Calculations on Ge4Bi3SbSe10 [Pm] with DFT-PBEsol yield a mean separation ⟨d⟩ between antimony and its 6 closest neighbors of 2.866 angstrom and a mean separation ⟨d⟩ between bismuth and its 6 closest neighbors of 2.918 angstrom. With DFT-HSE06, we obtain for monoclinic ScGa2InO6 [Cm, #8] a theoretical electronic band gap of 4.29 eV. As measured, LaBO3 (P21/m) has a = 6.348, b = 5.084, c = 4.186 Å (diffraction, on the paper's own axes) and a density of 5.12 g/cm³ (high-temperature monoclinic, X-ray density). Calculations on H-LaBO3 [P21/m] with DFT-PBE yield a lattice parameter a of 4.200 angstrom, a b-axis length of 5.127 angstrom, a c-axis length of 6.440 angstrom, a mass density of 4.994 g/cm^3, a mean NN distance of 1.587 angstrom and a conventional-cell β of 108.5 degrees. As measured, GaP (P63mc) has a band gap of 2.19 eV (nanostructure, film, 10 K, photoluminescence excitation). Calculations on a (11-20)-oriented surface of wurtzite gallium(III) phosphide (7.7 Å film) with DFT-PBE yield a theoretical smallest direct gap of 1.971 eV.